First-principles data

formula & symmetry & case & method & remark & result & measured \\
\hline
CaSr₇Sb₂As₂ & Imma & two widely spaced dopants & MS-PBEl & doubtful: it includes the strain energy of another functional's geometry & pairwise interaction energy ΔE_int (positive = repulsive) -0.029 eV & - \\
Ni₂Y₂Te & P6̄m2 & neutral V_Ni center (site 1 of 2), 35 atoms per supercell & GGA-PBEsol & - & mean density of states in a window of roughly ±0.4 eV centred on E_F 0.749 states/eV per atom & - \\
CoPtCu & I4mm & - & PBEsol+DMFT & - & largest local d moment surviving at long times in the paramagnet 1.526 Bohr magnetons; highest instantaneous on-site magnetic moment of the d electrons 1.836 Bohr magnetons; mass enhancement m*/m 5.507 & - \\
NiGaV₆ & Pm3̄ & - & GGA-PBEsol & - & net spin moment 0.16 μB per atom & - \\
Ta₂HfGe₂ & P4/mbm & - & GGA-PBEsol & without LO-TO splitting & ω_max(Γ) 277 cm-1 & - \\
InCsBr₃ & Fm3̄m & (1 1 0) surface, thickness t = 16.1 Å & r²SCAN & - & VBM depth below vacuum 5.45 eV & - \\
Y₂Ge₂O₇ & C2/m & - & mBEEF & - & cell volume per atom 14.1 Å³/atom & Y2Ge2O7 (P43212): volume = 13.01 Å³/atom (295 K, diffraction) \\
BaRh2Sb & R-3m & Ge substituting for Sb, 1 in 8 & rev-vdW-DF2 & - & mean density of states in a window of roughly ±0.4 eV centred on E_F 0.639 states/eV per atom & - \\